{"formula": "Ag2 Co9 Cu1", "sg": "No. 6", "case": "+1.5% shear strain between [100] and [010]", "xc": "DFT-PBEsol", "net magnetization [μB per atom]": 1.20}
{"formula": "Pt1 S2 Se2 V1", "case": "sheet, on the lattice of VSnS2Se2", "xc": "PW91", "net magnetization [μB per atom]": 0.18}
{"formula": "Co1 Fe2 Pd1", "sg": "No. 123", "case": "on the lattice of Fe2CoNi", "xc": "DFT (LDA)", "net magnetization [μB per atom]": 1.78}
{"formula": "Nd2 S2 Te1", "sg": "No. 164", "xc": "DFT-r2SCAN", "remark": "doubtful: the cell isn't fully relaxed", "net magnetization [μB per atom]": 1.20}
{"formula": "Cd1 Cu2 Mg1 O4", "sg": "No. 156", "xc": "DFT-PBEsol", "net magnetization [μB per atom]": 0.05}
{"formula": "4H-BaMnO3", "sg": "No. 194", "xc": "DFT-PBEsol", "remark": "not the ground state", "net magnetization [μB per atom]": 0.60}
{"formula": "Fe1 La2 Li1 O6", "sg": "No. 148", "case": "+2.4% biaxial strain in the (0001) plane", "xc": "DFT-r2SCAN", "net magnetization [μB per atom]": 0.30}
{"formula": "Ga1 Mn3 N1", "sg": "No. 221", "xc": "DFT-PBEsol", "net magnetization [μB per atom]": 0.57}
{"formula": "Cl2 Fe1", "sg": "No. 166", "xc": "r2SCAN+rVV10", "net magnetization [μB per atom]": 1.33, "experiment": "saturation moment per atom = 1.467 μB (single crystal, in a saturating field, 4.2 K, saturation magnetisation above the metamagnetic transition)"}
{"formula": "Ba3 Ir1 Mn2 O9", "sg": "No. 160", "case": "-4.5% biaxial strain in the (0001) plane", "xc": "SCAN", "net magnetization [μB per atom]": 0.07}
{"formula": "spinel ZnFe2O4", "case": "spins ferromagnetic", "xc": "DFT-r2SCAN", "remark": "doubtful", "net magnetization [μB per atom]": 1.43}
{"formula": "Co1 Ni1 O6 Ti2", "sg": "No. 146", "case": "+4.5% shear strain between [1-100] and [11-20]", "xc": "DFT-PBE", "net magnetization [μB per atom]": 0.50}
{"formula": "Al5 Co1 W2", "sg": "No. 123", "case": "+1% uniaxial strain along [100]", "xc": "DFT-PBE", "net magnetization [μB per atom]": 0.20}
{"formula": "Mo1 O6 Pb2 Ti1", "sg": "No. 225", "case": "on the lattice of Ba2TiMoO6", "xc": "DFT-PBEsol", "remark": "doubtful", "net magnetization [μB per atom]": 0.06}
{"formula": "Ni2 Pd1", "sg": "No. 71", "case": "+2% biaxial strain in the (010) plane", "xc": "DFT-PBEsol", "net magnetization [μB per atom]": 0.55}
{"formula": "Rb2Fe2As2O7", "sg": "Imm2", "xc": "DFT-r2SCAN", "net magnetization [μB per atom]": 0.00}
{"formula": "Co1 Fe6 Pt1", "sg": "No. 38", "xc": "DFT-PBE", "net magnetization [μB per atom]": 2.24}
{"formula": "B1 Co2 La1 P1", "sg": "No. 63", "xc": "DFT-PBE", "net magnetization [μB per atom]": 0.00}
{"formula": "Mn2 Ni4 Pd1 Pt1", "sg": "No. 47", "xc": "DFT-r2SCAN", "net magnetization [μB per atom]": 1.35}
{"formula": "Li3LuV4O12", "sg": "P1", "xc": "DFT-r2SCAN", "net magnetization [μB per atom]": 0.10}
{"formula": "La1 V1 Zn2", "sg": "No. 123", "case": "on the lattice of LaMnZn2", "xc": "DFT-r2SCAN", "net magnetization [μB per atom]": 0.63}
{"formula": "Co1 Sb9 Zr5", "sg": "No. 85", "xc": "DFT-PBE", "net magnetization [μB per atom]": 0.00}
{"formula": "Cu1 Ge1 In2 O6", "sg": "No. 187", "xc": "LDA+U", "net magnetization [μB per atom]": 0.11}
{"formula": "Co1 Ni3", "sg": "No. 139", "case": "+2% uniaxial strain along [001]", "xc": "DFT (LDA)", "net magnetization [μB per atom]": 0.85, "experiment": "unstrained Co0.25Ni0.75 (alloy, Fm-3m): saturation moment per atom = 0.89 μB"}